Simulation summary

hexagonal Be1 Pt2 Ti1 (P6_3/mmc) by r2SCAN meta-GGA -> average volume per atom 14.5 A^3/atom
tetragonal thallium indium selenide (I4/mcm) by r2SCAN meta-GGA -> average volume per atom 28.9 A^3/atom [experimental value: volume = 27.90 Å³/atom (diffraction)]